First-principles data

* AlGa2P2Sb (Cm): TPSSh calculated direct gap E_g,dir 1.450 eV
* RbBrCl2 (R-3m): hybrid DFT (HSE06) calculated direct gap E_g,dir 4.013 eV, harmonic mean of the directional hole effective masses 2.307 m_0, G_VRH 3.71 GPa, aggregate Young's modulus Y (VRH) 9.95 GPa, stiffness matrix element C11 14.19 GPa, stiffness matrix element C12 9.44 GPa
* CoAsO4 (C2/m): B1WC calculated direct gap E_g,dir 3.699 eV
* rhombohedral MgBi2Te4 (R-3m): r2SCAN+D3(BJ) calculated direct gap E_g,dir 1.036 eV
* Ba2SbBr (R-3m): PBE0 calculated direct gap E_g,dir 2.300 eV
* SiO2 (C2221), +4.5% uniaxial strain along [001], other dimensions held: PBEsol0 (remark: doubtful: the cell's symmetry or starting geometry may have kept it from a lower structure) calculated direct gap E_g,dir 8.165 eV [experimental value: unstrained SiO2 (P42/mnm): optical gap 8.75 eV (single crystal, 290 K, optical absorption threshold)]
* K2PbI4 (C2/m), on the lattice of Rb2PbI4: DFT-LDA calculated direct gap E_g,dir 2.273 eV
* rhombohedral ordered Ga0.5Al0.5N (R-3m), uniaxial ε_[11-20] = +2.4%, ε_⊥ = 0: HSE03 calculated direct gap E_g,dir 3.719 eV
* monoclinic Se (C2/m): r2SCAN+D4 calculated direct gap E_g,dir 1.074 eV [experimental value: Se (P3221): smallest direct gap 1.95 eV (at an unstated temperature)]
* SnGe7 (P3m1): HISS+SOC (remark: doubtful: the gap is so narrow that the bands may be crossed or inverted) calculated direct gap E_g,dir 0.072 eV [experimental value: SnGe7 (alloy, Fd-3m): band gap 0.49 eV (film, 4 K, photoluminescence peak)]
* monoclinic At2Br (C2): HISS calculated direct gap E_g,dir 1.810 eV
* monoclinic ordered Cs0.4Li0.6I (C2/m), P = 8 GPa: WC calculated direct gap E_g,dir 3.521 eV